DFT results

trigonal Ga6AsP2Sb3 (P31m) was studied in MACE-MPA-0 (machine-learned potential), where its G_VRH equals 30.32 GPa, its Hill-averaged Young's modulus equals 77.48 GPa, its largest normal-mode wavenumber at the simulation cell's Brillouin-zone center equals 330.1 1/cm and its ΔE_mix vs. P3m1 Ga2AsSb and P3m1 Ga2PSb equals -6.017 meV atom⁻¹. Within MACE-MPA-0 (machine-learned potential), orthorhombic TiGaSb (Fdd2) is found to have a G_VRH of 44.20 GPa and a Hill-averaged Young's modulus of 113.6 GPa. Within PBEsol, orthorhombic Na3Ag2Cl5 (Immm) is found to have a G_VRH of 12.89 GPa and a Hill-averaged Young's modulus of 34.53 GPa. cubic LaSc3 (Pm-3m) was studied in MACE-MPA-0 (machine-learned potential), where its G_VRH equals 28.12 GPa, its Hill-averaged Young's modulus equals 70.36 GPa, its ΔH_mix from the Fm-3m end members La and Sc equals 40.18 meV atom⁻¹ and its ν_VRH equals 0.251. Within PBE, CuPt-ordered InAlP2 (R3m) is found to have a G_VRH of 38.05 GPa, a Hill-averaged Young's modulus of 96.63 GPa, a C11 of 127.4 GPa, a C12 of 44.58 GPa, a C13 of 36.67 GPa and a C33 of 138.6 GPa. Within PET-OMAD-S (machine-learned potential), tetragonal Na2CdSnTe4 (I-42m) is found to have a G_VRH of 8.60 GPa, a Hill-averaged Young's modulus of 22.90 GPa, a C11 of 28.00 GPa, a C12 of 22.63 GPa, a C13 of 12.90 GPa and a C33 of 51.53 GPa. cubic strontium magnesium tungstate was studied in PET-MAD-S 1.6 (machine-learned potential), where its G_VRH equals 92.97 GPa, its Hill-averaged Young's modulus equals 228.2 GPa, its C11 equals 259.7 GPa, its C12 equals 79.25 GPa and its C44 equals 94.86 GPa. Within PBE, Ca6SiCO2 (Fm-3m) is found to have a G_VRH of 50.77 GPa, a Hill-averaged Young's modulus of 119.7 GPa, a largest normal-mode wavenumber at the simulation cell's Brillouin-zone center of 410.0 1/cm, a ν_VRH of 0.179, a polycrystalline longitudinal sound velocity of 7.042 km s⁻¹ and a polycrystalline shear wave velocity of 4.405 km s⁻¹. Within MACE-MPA-0+D3(BJ) (machine-learned potential), monoclinic Au2SbAsO8 (C2) (remark: doubtful: it relaxed to a cell whose proportions differ from the given one's by over 8%) is found to have a G_VRH of 7.34 GPa, a Hill-averaged Young's modulus of 19.60 GPa, a largest normal-mode wavenumber at the simulation cell's Brillouin-zone center of 753.1 1/cm, a ΔE_mix vs. C2/c AuAsO4 and C2/c AuSbO4 of 34.41 meV atom⁻¹, a ν_VRH of 0.336 and a polycrystalline longitudinal sound velocity of 2.228 km s⁻¹. Within PBEsol, monoclinic SnGe2SeTe2 (Cm) is found to have a G_VRH of 27.18 GPa, a Hill-averaged Young's modulus of 67.05 GPa, a ν_VRH of 0.234, a polycrystalline longitudinal sound velocity of 3.521 km s⁻¹, a polycrystalline shear wave velocity of 2.076 km s⁻¹ and an elastic Debye temperature θ_D of 230.4 K. cubic CaTiO3 (Pm-3m) was studied in PBE, where its G_VRH equals 105.2 GPa, its Hill-averaged Young's modulus equals 262.9 GPa, its C11 equals 331.1 GPa, its C12 equals 96.63 GPa and its C44 equals 97.85 GPa. Experimentally, CaTiO3 (Pnma) has a shear modulus of 106 GPa (ultrasonic interferometry). rhombohedral MgInAlO4 (R3m) was studied in MACE-MPA-0 (machine-learned potential), where its G_VRH equals 66.61 GPa, its Hill-averaged Young's modulus equals 174.6 GPa, its C11 equals 236.2 GPa, its C12 equals 119.4 GPa, its C13 equals 104.1 GPa and its C33 equals 257.4 GPa. monoclinic Ti2N2O (Cc) was studied in MACE-MPA-0 (machine-learned potential), where its G_VRH equals 90.82 GPa, its Hill-averaged Young's modulus equals 236.8 GPa, its ν_VRH equals 0.303, its polycrystalline longitudinal sound velocity equals 8.596 km s⁻¹, its polycrystalline shear wave velocity equals 4.566 km s⁻¹ and its elastic Debye temperature θ_D equals 690.4 K. triclinic Y5In3O12 (P1) was studied in PBEsol, where its G_VRH equals 60.50 GPa, its Hill-averaged Young's modulus equals 160.5 GPa, its largest normal-mode wavenumber at the simulation cell's Brillouin-zone center equals 578.5 1/cm, its ΔE_mix vs. Pbcn In2O3 and Pbcn Y2O3 equals 6.146 meV atom⁻¹, its ν_VRH equals 0.327 and its polycrystalline longitudinal sound velocity equals 6.169 km s⁻¹. rhombohedral PbSnSTe (R3m) was studied in PET-OMAD-S (machine-learned potential), where its G_VRH equals 22.66 GPa, its Hill-averaged Young's modulus equals 58.44 GPa, its C11 equals 75.57 GPa, its C12 equals 26.85 GPa, its C13 equals 38.11 GPa and its C33 equals 59.48 GPa. monoclinic Ni5Pd3Ag2Cu2In4 (Cm) was studied in SevenNet-0 (machine-learned potential), where its G_VRH equals 25.09 GPa, its Hill-averaged Young's modulus equals 70.49 GPa, its largest normal-mode wavenumber at the simulation cell's Brillouin-zone center equals 205.3 1/cm and its ΔE_mix vs. Pm Ni4AgCuIn2 and Pm Pd4AgCuIn2 equals 10.68 meV atom⁻¹. Within MACE-MPA-0 (machine-learned potential), cubic ordered HfNiSi0.75Ge0.25 (P-43m) is found to have a G_VRH of 76.38 GPa, a Hill-averaged Young's modulus of 197.5 GPa, a largest normal-mode wavenumber at the simulation cell's Brillouin-zone center of 314.3 1/cm and a ΔE_mix vs. F-43m HfNiSi and F-43m HfNiGe of 1.309 meV atom⁻¹. monoclinic ordered Sn0.5Ge0.5O2 (P2_1/c) was studied in PBEsol, where its G_VRH equals 118.1 GPa, its Hill-averaged Young's modulus equals 302.8 GPa, its ν_VRH equals 0.282, its polycrystalline longitudinal sound velocity equals 7.372 km s⁻¹, its polycrystalline shear wave velocity equals 4.065 km s⁻¹ and its elastic Debye temperature θ_D equals 628.4 K. monoclinic In3Ga2AlP6 (Pm) was studied in GFN1-xTB (tight binding), where its G_VRH equals 30.76 GPa, its Hill-averaged Young's modulus equals 80.78 GPa, its largest normal-mode wavenumber at the simulation cell's Brillouin-zone center equals 385.6 1/cm, its ν_VRH equals 0.313, its empirical Vickers hardness estimate equals 4.644 GPa and its polycrystalline longitudinal sound velocity equals 5.294 km s⁻¹. Within SevenNet-l3i5 (machine-learned potential), hexagonal Hf2N2S (P6_3/mmc) is found to have a G_VRH of 62.53 GPa, a Hill-averaged Young's modulus of 166.6 GPa, a C11 of 266.9 GPa, a C12 of 158.7 GPa, a C13 of 101.8 GPa and a C33 of 245.5 GPa. tetragonal Hf4TiSnSi2O16 (P-4m2) was studied in LDA, where its G_VRH equals 72.57 GPa, its Hill-averaged Young's modulus equals 197.0 GPa, its largest normal-mode wavenumber at the simulation cell's Brillouin-zone center equals 1022 1/cm, its ΔE_mix vs. I-4m2 Hf2SnSiO8 and I-4m2 Hf2TiSiO8 equals 3.482 meV atom⁻¹, its ν_VRH equals 0.357 and its polycrystalline longitudinal sound velocity equals 6.703 km s⁻¹. Ge2SnN4 (R3m) was studied in PBEsol, where its G_VRH equals 125.1 GPa, its Hill-averaged Young's modulus equals 312.0 GPa, its C11 equals 399.4 GPa, its C12 equals 125.1 GPa, its C13 equals 92.40 GPa and its C33 equals 430.8 GPa. monoclinic Sc2Ga3AlN6 (Cm) was studied in MACE-MPA-0 (machine-learned potential), where its G_VRH equals 51.71 GPa, its Hill-averaged Young's modulus equals 137.9 GPa and its largest normal-mode wavenumber at the simulation cell's Brillouin-zone center equals 684.4 1/cm. YScIn2N4 (P2/m) was studied in SevenNet-l3i5 (machine-learned potential), where its G_VRH equals 79.19 GPa, its Hill-averaged Young's modulus equals 206.5 GPa, its ν_VRH equals 0.304, its polycrystalline longitudinal sound velocity equals 6.508 km s⁻¹, its polycrystalline shear wave velocity equals 3.453 km s⁻¹ and its elastic Debye temperature θ_D equals 487.2 K.